tetragonal CeHoSi (space group I4/mmm) | r2SCAN+rVV10 (remark: 4f moments left out; the magnetic order is undecided) | site magnetic moment (max.): 0.46 μ_B | J<sub>s</sub>: 0.12 T | absolute value of the spin polarization at E<sub>F</sub>: 33 % | min(E<sub>non</sub>-FM) − E<sub>FM</sub>: 0.0 meV per magnetic atom
PuTe3 (space group Cmcm), (010) surface | r2SCAN+rVV10 | work function φ: 5.0 eV
Li3YPt2 (space group P-3m1) | DFT-r2SCAN | magnetic moment: 0.0 Bohr magnetons per atom
CaAl5 (space group Cmcm) | DFT-r2SCAN | bulk modulus K: 64 GPa
Cd2TiO4 (space group Fd-3m), (110) surface | DFT-r2SCAN | surface energy γ: 1.2 J/m2
triclinic KGa<sub>2</sub>PS<sub>6</sub> (space group P1) | derived from HSE06, and from the study of self-trapping (r2SCAN, with the carrier's self-interaction removed), with any spin-orbit correction | computed bandgap with any SOC correction, minus the depth of the hole polaron level: 2.97 eV
rhombohedral Zn<sub>4</sub>TeSe<sub>3</sub> (space group R3m) | r2SCAN+rVV10 | ΔE<sub>f</sub>: -0.7 eV per atom
BaZnSiO4 (space group P63), (10-10) surface | DFT-r2SCAN | surface energy γ: 1.0 J/m2
rhombohedral Sb<sub>3</sub>Se<sub>4</sub> (space group R-3m) | r2SCAN+D4 | magnetic moment: 0.0 Bohr magnetons per atom
cubic ErPt<sub>7</sub> (space group Fm-3m) | DFT-r2SCAN (remark: 4f moments left out) | magnetic moment: 0.0 Bohr magnetons per atom
tetragonal In<sub>2</sub>SnTe (space group I-42d) | DFT-r2SCAN | magnetic moment: 0.0 Bohr magnetons per atom
tetragonal Cs<sub>3</sub>Mg<sub>2</sub>Cl<sub>7</sub> (space group I4/mmm) | r2SCAN+rVV10 | V/N: 29 Å³ per atom [measured: volume = 27.95 Å³/atom (diffraction)]